DFT results

quartz-type GeO2, +2.4% (0001) biaxial strain; DFT (PBE); static dielectric constant: 6.3; vs measured: unstrained GeO2 (phase not stated): static permittivity 7.44 (in the basal plane, 298 K, infrared)
HfTiGe2Si2 (C2, monoclinic); PET-OMAD-S (machine-learned potential); lowest optical phonon at the zone centre (negative if imaginary): 115.6 cm⁻¹
Ir3PtGe2Si2 (Amm2, orthorhombic); MACE-MPA-0 (machine-learned potential); lowest optical phonon at the zone centre (negative if imaginary): 57.18 cm⁻¹
Cu2O (Pn-3m, cubic), -0.75% (001) biaxial strain; PET-OMat-S (machine-learned potential); energy relative to the unstrained cell: -0.193 meV/atom; mean in-plane stress, positive in tension: 0.300 GPa
NiPtCoFe (Pmmm, orthorhombic), +1.6% (010) biaxial strain; optB88-vdW; magnetic moment: 1.40 μB per atom; vs measured: unstrained Fe0.25Co0.25Ni0.25Pt0.25 (alloy, Fm-3m): saturation moment per atom 1.456 μB (50 K, isothermal magnetization curve)
C5Si (P3m1), +1.5% biaxial strain in the (0001) plane, other dimensions held; DFT (PBE); hole mass (harmonic mean over directions): 0.521 m_e
L12 SnPt3 (Pm-3m, cubic), under 4 GPa pressure; r2SCAN meta-GGA; density of states within about 0.2 eV of the Fermi level: 0.270 states/eV per atom; mean Fermi velocity: 3.266 10⁵ m/s
Mo3WSTe7 (Pm, monoclinic); r²SCAN+rVV10; formation energy: -0.28 eV per atom
Rb5Cs3O4 (R3m, rhombohedral); DFT (PBEsol) (remark: doubtful); hole mass (harmonic mean over directions): 5.469 m_e
cubic perovskite MgCsF3, -3% uniaxial deformation along [111]; WC; hole mass (harmonic mean over directions): 1.158 m_e
H2FeO2, sheet, -0.5% biaxial strain in its plane; DFT-LDA (remark: without LO-TO splitting); highest zone-center phonon: 3571 cm⁻¹
AlGaAsSb (R3m, rhombohedral); HSE06@PBE; computed smallest direct gap: 0.838 eV
NbTaCN (R3m, rhombohedral); MACE-MPA-0 (machine-learned potential); volume: 11.2 Å³ per atom
CaBe2Ge2-type Ni2PrAs2; DFT (PBE) (remark: 4f levels left out); computed gap between filled and empty bands at the mesh's k-points, which can be wider than the band gap (0 if under 0.1 eV): 0.00 eV
ZnSnO2 (P4mm); DFT-LDA; lowest optical phonon at the zone centre (negative if imaginary): 155.9 cm⁻¹
wurtzite CdSe (P63mc), +1.6% biaxial strain in the (11-20) plane; DFT (PBEsol); lattice constant a: 4.342 Å; lattice constant c: 7.143 Å; density: 5.545 g/cm³; mean distance to the nearest neighbour: 2.646 Å; shortest distance from Cd to its first shell of neighbours: 2.646 Å; longest distance from Cd to its first shell of neighbours: 2.660 Å; vs measured: unstrained CdSe (cadmoselite, wurtzite type, P63mc): density 5.66 g/cm³ (X-ray density); unstrained CdSe (wurtzite, P63mc): a = 4.298, c = 7.002 Å (298 K, X-ray diffraction)